With optB86b-vdW, we obtain for rhombohedral MnS2 (R-3m) a volume of 17.8 Å³/atom. Experiment gives MnS2 (Pa-3) a volume of 18.76 Å³/atom (diffraction). Calculations on CdRh2In (Fm-3m) with DFT (r2SCAN) yield a volume of 16.3 Å³/atom. Calculations on trigonal ordered Ba0.5Ca0.5CuSi (P-3m1) with N12 (remark: doubtful: it relaxed to a cell whose proportions differ from the given one's by over 8%) yield a volume of 21.1 Å³/atom. Calculations on tetragonal CaYPt2 (P4/mmm) with PET-OMat-S (machine-learned potential) yield a volume of 21.6 Å³/atom. With DFT (PBEsol), we obtain for β-CuCNS (R3m) a volume of 16.6 Å³/atom. In the lab, CuCNS (Pbca) shows a volume of 16.53 Å³/atom (diffraction). Calculations on CoNi2Al3 (P4/mmm) with MS-PBEl yield a volume of 11.7 Å³/atom. With DFT (r2SCAN), we obtain for tetragonal NaGaO2 (I-42d) a volume of 12.8 Å³/atom. Measurements on NaGaO2 (Pna21) find a volume of 13.12 Å³/atom (diffraction). Calculations on monoclinic ordered Al0.5Ga0.5PO4 (Cm) with DFT (r2SCAN) (remark: doubtful: two programs disagree under PBEsol) yield a volume of 10.9 Å³/atom. With EAM (force field), we obtain for tetragonal NiAgCu2 (P4mm) a volume of 13.3 Å³/atom. With DFT (r2SCAN), we obtain for tetragonal ordered Cd0.5Hg0.5S (I-42d) a volume of 25.7 Å³/atom. With r2SCAN+SOC, we obtain for monoclinic Sn5GeSi3C (Cm) (P = 1 GPa) a volume of 24.5 Å³/atom. With DFT (r2SCAN), we obtain for tetragonal Li3PO4 (I-42m) a volume of 9.6 Å³/atom. In the lab, Li3PO4 (Pnma) shows a volume of 9.89 Å³/atom (diffraction).